SrAu4CuGa2 in R-3m, #166, (10-10) slab, t_film = 6.3 Å
functional: hybrid DFT (HSE06)
work function: 3.89 eV

SrAu2Sn2 in P4/nmm, #129, (1 0 0) slab, t_film = 4.6 Å
functional: rMS-RPBEl
remark: doubtful: it includes the strain energy of another functional's geometry
surface energy: 0.56 J/m2

Cu8Al in I4/mmm
functional: r2SCAN+D3(BJ)-ATM
density of states within about 0.2 eV of the Fermi level: 0.311 states/eV per atom

ZrCoSi in Pnma, #62, (1 0 0) slab, t_film = 12.8 Å
functional: DFT (PBEsol)
theoretical band gap: 0.00 eV

Ag2CdSiS4 in I-42m, #121, (1 0 0) slab, t_film = 11.0 Å
functional: hybrid DFT (HSE06)
theoretical band gap: 2.01 eV
experiment: bulk Ag2CdSiS4 (Pmn21): band gap 2.56 eV (powder, diffuse reflectance)

Ti2WCu4Al in P21/m, #11, (0 1 0) slab, t_film = 5.0 Å
functional: AM05
remark: doubtful: it includes the strain energy of another functional's geometry
surface energy: 2.32 J/m2

Mg2PbS3 in P-3m1, #164, (11-20) slab, t_film = 5.7 Å
functional: HLE17
electron affinity: 4.67 eV

HgZn4SeTe4 in R3m, Al substituting for Hg, 1 in 4
functional: MACE-MPA-0 (machine-learned potential)
substitution energy: -0.56 eV

HfVSi2O7 in C2, Se substituting for O (site 1 of 4), 1 in 21
functional: hybrid DFT (HSE06)
theoretical widest gap near the Fermi level: 3.091 eV
theoretical gap between filled and empty levels: 3.091 eV
net spin moment of the cell: 9 μB
largest spin moment on one atom: 2.674 μB

Rh5NiIn6 in P2/m, #10, neutral missing rhodium atom (v_Rh) (site 2 of 3), 24-atom host supercell, chemical potentials taken from the elemental phases
functional: optB88-vdW
remark: doubtful: it includes the strain energy of another functional's geometry
formation energy: 0.59 eV

AgAs2 in P21/c, #14, (0 0 1) slab, t_film = 15.4 Å
functional: DFT (PBEsol)
theoretical band gap: 0.00 eV

Sn2Ge3SeTe4 in R3m, #160
functional: DFT (r2SCAN)
volume: 29.1 Å³/atom